GFN1-xTB (tight binding) predicts that NbMo2TaS8 in P-6m2 (P = 4 GPa) has a volume of 16 Å³ per atom.

SevenNet-l3i5 (machine-learned potential) gives β-lead dioxide (uniaxial [001] strain of -3%) a volume of 15 Å³ per atom. Experiment gives unstrained PbO2 (P42/mnm) a volume of 13.87 Å³/atom (diffraction).

SevenNet-0 (machine-learned potential) gives B27 titanium monosilicide (uniaxial [010] strain of -2.4%) a volume of 15 Å³ per atom.

SevenNet-l3i5 (machine-learned potential) predicts that SnSi4C5 in R3m has a volume of 12 Å³ per atom.

PET-OMAD-S (machine-learned potential) predicts that hexagonal diamond Sn in P63/mmc has a volume of 35 Å³ per atom. In the lab, Sn (I41/amd) shows a volume of 27.06 Å³/atom (298 K, diffraction).

GGA-PBE gives zinc-blende gallium phosphide in F-43m a volume of 21 Å³ per atom. When it is measured, the volume is 20.24 Å³/atom (diffraction).

GGA-PBE predicts that GaInAsSb in P3m1 ((0001) plane strained biaxially by +0.75%) has a volume of 30 Å³ per atom.

GGA-PBEsol predicts that ZrTaNbN3 in Amm2 (uniaxial [100] strain of +1.5%) has a volume of 11 Å³ per atom.

PBE+D3(BJ) gives NbSnS2Se2 in P3m1 a volume of 21 Å³ per atom.

GGA-PBE predicts that TiTaCAl in R3m has a volume of 14 Å³ per atom.

MEAM (force field) predicts that hcp Ir in P63/mmc (+1.5% biaxial strain in the (11-20) plane) has a volume of 14 Å³ per atom. In the lab, unstrained Ir (Fm-3m) shows a volume of 14.15 Å³/atom (diffraction).

GGA-PBE predicts that barium hydride in Fm-3m has a volume of 21 Å³ per atom. Experiment gives BaH2 (Pnma) a volume of 18.54 Å³/atom (diffraction).

GGA-PBE predicts that FeCoNi in Pmm2 has a volume of 11 Å³ per atom.

GGA-PBE gives RuCu in P-6m2 a volume of 13 Å³ per atom.

GGA-PBE gives KLiTe2 in P63/mmc (P = 2 GPa) a volume of 32 Å³ per atom.

GGA-PBEsol gives SnSi3Ge4 in Amm2 (uniaxial [010] strain of -1.2%) a volume of 23 Å³ per atom.